Calculated properties

Calculations on SnHfSr2O6 (P4/mmm) (P = 2 GPa) with GGA-PBEsol yield an average volume per atom of 13 Å³ per atom.
Calculations on Ga2Li2SeTe3 (Fmm2) (P = 4.5 GPa) with GGA-PBE yield an average volume per atom of 23 Å³ per atom.
With GGA-PBEsol, we obtain for Hf3ZrO8 (P-42m) (-1% uniaxial strain along [001]) an average volume per atom of 11 Å³ per atom.
Calculations on Hg4SeTe3 (R3m) (under biaxial strain of -3% in the (0001) plane) with Stillinger-Weber (force field) yield an average volume per atom of 31 Å³ per atom.
With GGA-PBE, we obtain for SnTiMg2O6 (R3) an average volume per atom of 11 Å³ per atom.
Calculations on Co5Mg2GeC2 (P4/mbm) with GGA-PBE yield an average volume per atom of 11 Å³ per atom.
Calculations on Ta2N2PI (Pc) with PBE+D3(BJ) yield an average volume per atom of 19 Å³ per atom.
Calculations on NiSb (F-43m) with DFT-LDA yield an average volume per atom of 21 Å³ per atom. Measurements on NiSb (P63/mmc) find a volume of 17.22 Å³/atom (diffraction).
With GFN1-xTB (tight binding), we obtain for Ga2InN3 (P63mc) (+3% [11-20] uniaxial strain) an average volume per atom of 14 Å³ per atom.
Calculations on Na2GeS3 (Cmc21) with MACE-MPA-0+D3(BJ) (machine-learned potential) yield an average volume per atom of 24 Å³ per atom.
Calculations on β-Zr (P = 1.5 GPa) with PET-OMat-S (machine-learned potential) yield an average volume per atom of 22 Å³ per atom. Experiment gives Zr (Im-3m) at ambient pressure a volume of 23.72 Å³/atom (diffraction).
Calculations on SnGeSi8 (R3m) (under biaxial strain of +1.5% in the (0001) plane) with GGA-PBEsol yield an average volume per atom of 22 Å³ per atom.